DFT results

PET-OMat-S (machine-learned potential) gives MnPb4S2Te3 (space group I4mm, No. 107) a lowest optical phonon at the zone centre (negative if imaginary) of -57.75 cm⁻¹. HSE06 predicts that LaLuSe3 (space group Pnma) has a volume of 28 Å³ per atom. mBEEF predicts that TaAu (space group P4/mmm, No. 123) has a volume of 17 Å³ per atom. PBEsol predicts that K2PtBr6 (space group P4/mnc, No. 128) (remark: without LO-TO splitting) has a highest zone-center phonon frequency of 235 cm⁻¹. In the lab, K2PtBr6 (cubic, Fm-3m) shows a highest zone-centre phonon of 251 cm⁻¹ (powder, infrared and INS). PBEsol predicts that LuCo2Ni (space group P4/mmm, No. 123) has a net magnetic moment of 0.6 μB per atom. HSE06 predicts that LuBi (space group Pm-3m) has a density of states within about 0.2 eV of the Fermi level of 0.498 states/eV per atom. HISS predicts that Rh2CoPtAl4 (space group R-3m, No. 166) (under biaxial strain of +1% in the (0001) plane) has a net magnetic moment of 0.2 μB per atom. EAM (force field) gives MgPt8 (space group I4/mmm, No. 139) (remark: without LO-TO splitting) a highest zone-center phonon frequency of 373 cm⁻¹. HSE12s predicts that K3AuS2 (space group R32) has a mean electron effective mass of 0.54 electron masses. LDA (VWN) predicts that Sr2RhPt3Si4 (space group P-4m2, No. 115) has a density of states within about 0.2 eV of the Fermi level of 0.490 states/eV per atom. HSE06+D3 gives PS2 (space group C2/m, No. 12) a calculated smallest direct gap of 2.169 eV and a hole mass (harmonic mean over directions) of 0.323 m_e. r²SCAN predicts that LiBrF6 (space group R-3m, No. 166) has a hole mass (harmonic mean over directions) of 3.724 m_e. PET-OMat-S (machine-learned potential) predicts that Sr3Fe2O4Br2 (space group I4/mmm, No. 139) has a volume of 19 Å³ per atom. HSE06 predicts that CaZnCdSeO6 (space group R3) (remark: doubtful: the cells may differ in a second way, such as a distortion that only some of them made, so their differences needn't come from the stated change) has a volume of 12 Å³ per atom. PBEsol+SOC predicts that Ag2Ni2TeO6 (space group C2/m) has a density of states within about 0.4 eV of the Fermi level of 0.288 states/eV per atom, a largest spin moment on one atom of 1.471 μB and a largest orbital moment on one atom, in size of 0.118 μB. r²SCAN gives KIrTe2 (space group R-3m, No. 166) (remark: doubtful: two programs disagree under PBEsol) a hole mass (harmonic mean over directions) of 1.238 m_e. TASK gives Al4GaNP4 (space group Imm2, No. 44) (+2% [001] uniaxial strain) a calculated band gap of 1.3 eV. rVV10 predicts that C6H6INO (space group P2_1, No. 4) has a formation energy of -0.2 eV per atom. rSCAN gives MnPdSeS3 (space group Cm, No. 8) (-0.8% [010] uniaxial strain) a largest spin moment on one atom of 3.160 μB. LDA gives LaPbBi2 (space group P4/mmm, No. 123) a bulk modulus of 61 GPa. r²SCAN gives Mn3FeHg2Al2 (space group Fmmm) a density of states within about 0.2 eV of the Fermi level of 0.512 states/eV per atom, a spin polarisation near the Fermi level of -40.38 % and a largest spin moment on one atom of 3.938 μB. PBEsol predicts that Sc2MnAlO6 (space group R3) has a density of states within about 0.2 eV of the Fermi level of 0.403 states/eV per atom, a spin polarisation near the Fermi level of 100 % and a largest spin moment on one atom of 3.556 μB. r2SCAN+D3(BJ) gives C9H7As3 (space group P-1, No. 2) a volume of 14 Å³ per atom. HSE06+D3 predicts that PNO2F6 (space group C2/m, No. 12) (at 1 GPa) has a longest distance from O to its first shell of neighbours of 1.122 Å and a change in volume of -4.253 %.